First-principles data

According to r2SCAN meta-GGA, T1-pentamolybdenum trisilicide (+4.5% biaxial strain parallel to (110)) has a DOS near EF (about ±0.4 eV) of 0.661 states/eV per atom. At the DFT (PBE) level, CoRuSi2 (P4mm) (at 12 GPa) shows a relative volume change of -5.143 %. According to rev-vdW-DF2, hexagonal close-packed ruthenium has a calculated electronic band gap of 0.00 eV. Experimentally, it has a band gap of 0 eV (hexagonal, a metal, no gap). At the r2SCAN meta-GGA level, CuZn₂ScSe₄ (I4̄2m) shows a hole conductivity effective mass (directional harmonic mean) of 1.073 m_e. At the DFT-LDA level, SnO (Fm-3m) shows an E_form of -1.08 eV per atom. Measurements on SnO (tetragonal, P4/nmm) find a formation enthalpy of -286 kJ/mol. At the PET-MAD-S 1.6+D3(BJ) (machine-learned potential) level, Ga4TeSe2S (P3m1) (+1.5% biaxial strain in the (0001) plane) shows an E(ε) − E(0) of 3.655 meV/atom and a mean in-plane stress σ∥ (positive = tensile) of 1.561 GPa. At the Tersoff (force field) level, wurtzite ZnO (P63mc) (+1.6% uniaxial strain along [1-100]) shows a volume of 11.8 Å3/atom. When unstrained ZnO (P63mc) is measured, the volume is 11.90 Å³/atom (293 K, diffraction). At the rev-vdW-DF2 level, zinc tin nitride (P6̄m2) (remark: doubtful) shows an average vF of 2.818 10⁵ m/s. According to r2SCAN meta-GGA, Na₄FeO₃ (Cc) (+1% [001] uniaxial strain) (remark: doubtful) has a hole conductivity effective mass (directional harmonic mean) of 2.814 m_e. At the PET-OMAD-S (machine-learned potential) level, Hf₂NbO₆ (P3̄m1) (-1.5% [11̄00] uniaxial strain) shows a volume of 10.4 Å3/atom. At the DFT (PBEsol) level, Bi₂InGaO₆ (P6̄m2) (at p = 1.5 GPa) shows a lattice constant a of 3.662 angstrom, a unit-cell edge length c of 12.23 angstrom, a D_calc of 8.162 g/cm^3, an avg. NN distance rNN of 2.085 angstrom, a distance from oxygen to the closest atom in its first coordination shell of 1.851 angstrom and a longest center-to-vertex distance in the O coordination polyhedron of 2.379 angstrom. At the DFT-LDA level, copper(II) sulfide (P4₂/mmc) (at p = 10 GPa) shows a volume of 15.5 Å3/atom. Experimentally, CuS (P63/mmc) at ambient pressure has a volume of 16.97 Å³/atom (diffraction). At the DFT (PBEsol) level, GeSi₂O₆ (C2) (+2% [001] uniaxial strain) shows a lattice constant a of 8.610 angstrom, a length of lattice vector b of 4.914 angstrom, a unit-cell edge length c of 5.615 angstrom, a D_calc of 3.143 g/cm^3, an avg. NN distance rNN of 1.640 angstrom and a distance from germanium to the closest atom in its first coordination shell of 1.743 angstrom. At the MACE-MPA-0 (machine-learned potential) level, La2AlRuO6 (P4/mmm) shows a volume of 11.9 Å3/atom. At the DFT (PBE) level, PtCrO₂ (C2/m) shows an E_form of -1.35 eV per atom. At the r²SCAN+rVV10 level, HfVSe₄ (C2/m) shows a DOS near EF (about ±0.2 eV) of 0.321 states/eV per atom, an electron spin polarization in an energy window around EF of 59.63 % and a largest single-site spin moment (m_max) of 1.459 μ_B.